Computed values

DFT (r2SCAN) gives a Pt dopant on a Pd site (9-fold site) in BaPd5Ga2 (Immm, orthorhombic) (site fraction 1/20) a density of states within about 0.4 eV of the Fermi level of 0.299 states/eV per atom.

PBE0 gives a Sn dopant on an As site in Ca2AsI (P3m1, trigonal) (dopant: Sn, 11.1%) a calculated gap between filled and empty levels of 1.591 eV, a net spin moment of the cell of 1 μB and a largest spin moment on one atom of 0.405 μB.

DFT (r2SCAN) predicts that a P dopant on a N site (site 2 of 7) in HfZr5TiN7 (Cm, monoclinic) (site fraction 1/21) has a lattice constant a of 5.603 Å, a lattice constant b of 3.235 Å, a lattice constant c of 18.54 Å, a mean distance from the doped site to its 6 nearest neighbours of 2.454 Å and a change in volume per atom of 2.607 %.

r2SCAN+SOC predicts that K8Na3Tl13 (R-3m, rhombohedral) has a density of states within about 0.4 eV of the Fermi level of 0.335 states/eV per atom.

mTASK gives Cu2ZnGa2S5 (Cm) an onset of strong absorption (10 per μm) of 3.116 eV, a reflectance at 589 nm of 19.99 %, a refractive index at 589 nm of 2.615, an extinction coefficient at 589 nm of 0.079, a refractive index at 193 nm of 2.705 and an extinction coefficient at 193 nm of 1.339.

r2SCAN-L predicts that a neutral W vacancy (next to 3 Mo and 5 W) in TaW4Mo (P21/m) (24-atom cell, from the pure elements) (remark: doubtful: it includes the strain energy of another functional's geometry) has a formation energy of 4.30 eV.

r2SCAN+D3(BJ) predicts that a Sn dopant on an Al site in H6AlO4I (C2/c, monoclinic) (site fraction 1/4) has a calculated widest gap near the Fermi level of 2.105 eV and a calculated gap between filled and empty levels of 0.706 eV.

hybrid DFT (HSE06) gives MgCoAs(010) (Pnma, orthorhombic) (d_slab = 5.9 Å) a calculated band gap of 0.00 eV.

DFT (r2SCAN) gives a Zn dopant on a Li site in LiSrBi (P4/nmm, tetragonal) (site fraction 1/8) a lattice constant a of 4.836 Å, a lattice constant c of 7.536 Å, a mean distance from the doped site to its 4 nearest neighbours of 2.956 Å and a change in volume per atom of -0.164 %.

DFT (r2SCAN) gives a neutral O vacancy (site 6 of 8) in Al2TaNbO8 (Cm) (36-atom cell) a net spin moment of the cell of 2 μB and a largest spin moment on one atom of 0.514 μB.

hybrid DFT (HSE06) predicts that CaIrSn(10-10) (P-62m, hexagonal) (d_slab = 6.2 Å) has a density of states within about 0.2 eV of the Fermi level of 0.196 states/eV per atom.

DFT-PBEsol gives a Ga dopant on an Al site (site 2 of 3) in La2Ag3CuAl4 (P-4m2, tetragonal) (dopant: Ga, 12.5%) a density of states within about 0.4 eV of the Fermi level of 0.618 states/eV per atom.

BEEF-vdW gives Br substituting for S in Pd3S (Cmcm) (1 in 8) a density of states within about 0.4 eV of the Fermi level of 0.555 states/eV per atom.

DFT (r2SCAN) gives a film with its surfaces parallel to the (11-20) planes of HfAgZn (ca. 9 Å thick, outermost silver exchanged for magnesium) a density of states within about 0.2 eV of the Fermi level of 0.629 states/eV per atom.

HSE12s predicts that Y5PtAu4(101) (P4/mmm, tetragonal) (d_slab = 10.4 Å) has a calculated band gap of 0.00 eV.

hybrid DFT (HSE06) gives BaAu2(100) (I41/amd, tetragonal) (d_slab = 8.9 Å) (remark: doubtful: it includes the strain energy of another functional's geometry) a surface energy of 0.64 J/m².

DFT (r2SCAN) predicts that SrPtPoO6 (P312, trigonal) has a volume of 15.0 Å³ per atom.

HSE03 predicts that RuNiCu2(11-20) (R3m, rhombohedral) (d_slab = 5.1 Å) (remark: doubtful: the cells may be in different spin or electronic states, so their differences needn't come from the stated change) has a work function of 4.28 eV.

DFT (r2SCAN) predicts that a S dopant on an As site (site 4 of 5) in In7GaAs5Sb3 (Pm, monoclinic) (site fraction 1/10) has a lattice constant a of 6.173 Å, a lattice constant b of 4.447 Å, a lattice constant c of 17.58 Å, a mean distance from the doped site to its 4 nearest neighbours of 2.636 Å and a change in volume per atom of 0.155 %.

DFT (r2SCAN) gives Cr2Rh5(001) (C2/c, monoclinic) (d_slab = 10.1 Å) (remark: doubtful) a mean distance to the nearest neighbour of 2.557 Å, a distance between the film's outermost nuclei of 9.655 Å and a shortest distance between two atoms of 2.480 Å.

DFT (r2SCAN) predicts that the (0001) surface of Cu3In (P63/mmc) (4.3 Å film) has a density of states within about 0.2 eV of the Fermi level of 0.418 states/eV per atom.

r2SCAN+D3(BJ) predicts that cubic potassium hexafluorogermanate(110) (d_slab = 11.6 Å) has an ionization energy of 9.08 eV.

hybrid DFT (HSE06) predicts that a film with its surfaces parallel to the (10-10) planes of Ca3MnGa3Ge2 (~12 Å thick, indexed on the ordered crystal's axes, outermost Ca replaced by Sr) has a magnetic moment of 0.45 μB per atom.

Experiment gives SnO2 (Pbcn) a band gap of 3.74 eV (film, optical transmission). hybrid DFT (HSE06) predicts that α-PbO2-type tin dioxide(110) (Pbcn, orthorhombic) (d_slab = 11.0 Å) has a calculated smallest direct gap of 2.903 eV.

DFT (LDA) gives Se substituting for S (site 1 of 3) in Cu2CdSiS4 (Pmn21) (1 in 16) (remark: doubtful: it includes the strain energy of another functional's geometry) a substitution energy of 0.59 eV.

PBEsol+DMFT predicts that a Fe dopant on a Mn site in MnNi2Zn (P4/mmm, tetragonal) (site fraction 1/8) has a largest lasting moment of a d shell in the paramagnet of 3.498 μB and a largest instantaneous moment of a d shell of 3.641 μB.

WC gives Al2BAs3(010) (Imm2, orthorhombic) (d_slab = 22.8 Å) an ionization energy of 4.61 eV.

rev-vdW-DF2 gives a two-dimensional structure of CoPtSe4 a density of states within about 0.4 eV of the Fermi level of 0.798 states/eV per atom.

AM05 predicts that Heusler MnCu2In(110) (d_slab = 6.5 Å) has a magnetic moment of 0.96 μB per atom.

hybrid DFT (HSE06) gives a Cd dopant on a Ga site (site 2 of 3) in InGa5PAs5 (P2, monoclinic) (site fraction 1/10) (remark: doubtful) a net spin moment of the cell of 0.000 μB and a largest spin moment on one atom of 0.000 μB.

DFT-PBEsol predicts that the (101) surface of FeIr3Ga2 (P4/mmm) (5.7 Å film) has a work function of 4.70 eV.

EV93 predicts that a Pb dopant on a Sn site (8-fold site) in Zr5Sn4 (P63/mcm, hexagonal) (dopant: Pb, 6.25%) has a density of states within about 0.4 eV of the Fermi level of 0.600 states/eV per atom.